Computed values

formula; symmetry; system; method; result; experiment
Y3Pd12In; P4/mmm, tetragonal; Ta-for-Y substitution (site 2 of 2), 1 out of 6; r²SCAN; "a 4.058 Å; length of lattice vector c 16.13 Å; mean dopant-site bond length (CN = 12) 2.795 Å; per-atom volume change ΔV/V0 -1.678 %"; -
Ag2NiGaF8; Cmmm, orthorhombic; Cd-for-Ag substitution, 1 out of 4; r²SCAN; "a 7.148 Å; b-axis length 7.325 Å; length of lattice vector c 6.167 Å; mean dopant-site bond length (CN = 6) 2.265 Å; per-atom volume change ΔV/V0 -0.362 %"; -
TiZrSeO5; Pm, monoclinic; -; r2SCAN+D3(BJ); "a 4.045 Å; b-axis length 3.148 Å; length of lattice vector c 7.980 Å; calculated density 4.893 g/cm3; average nearest-neighbor distance ⟨dNN⟩ 1.875 Å; mean separation ⟨d⟩ between titanium and its 8 closest neighbors 2.091 Å"; -
FeAl2B2; P4/mbm, tetragonal; Ge-for-Al substitution, 1 out of 16; PBEsol; "a 5.486 Å; length of lattice vector c 3.153 Å; mean dopant-site bond length (CN = 10) 2.381 Å; per-atom volume change ΔV/V0 0.444 %"; -
YPdZn; P-62m, hexagonal; -; r²SCAN; "a 7.241 Å; length of lattice vector c 3.873 Å; calculated density 7.385 g/cm3; average nearest-neighbor distance ⟨dNN⟩ 2.769 Å; mean separation ⟨d⟩ between zinc and its 4 closest neighbors 2.708 Å"; -
CsCu4S3; P4/mmm; -; r²SCAN; "a 3.945 Å; length of lattice vector c 9.698 Å"; a = 3.975, c = 9.689 Å (X-ray diffraction)
Cu3Au-type TiIr3; -; La-for-Ti substitution, 1 out of 8; r²SCAN; "a 3.894 Å; mean dopant-site bond length (CN = 12) 2.867 Å; per-atom volume change ΔV/V0 2.837 %"; -
W3MoCu2Al10; P4/mmm, tetragonal; -; r²SCAN; "a 5.314 Å; length of lattice vector c 8.205 Å"; -
Na2RaAs2; I4/mmm; Si substituting for As, 1 in 18; r²SCAN; "a 4.799 Å; length of lattice vector c 12.26 Å; average distance from the dopant atom to the nearest neighboring atom 2.418 Å; per-atom volume change ΔV/V0 0.465 %"; -
Ta3AlB8; P6/mmm, hexagonal; Nb-for-Ta substitution (site 1 of 2), 1 out of 12; r²SCAN; "a 3.044 Å; length of lattice vector c 13.48 Å; mean dopant-site bond length (CN = 12) 2.432 Å; per-atom volume change ΔV/V0 0.072 %"; -
Rh2CuAl8; C2/m, monoclinic; -; r²SCAN; "a 6.943 Å; b-axis length 13.57 Å; length of lattice vector c 4.696 Å"; -
IrSn2; Fm-3m, cubic; -; r²SCAN; a 6.362 Å; a = 6.338 Å (fluorite type)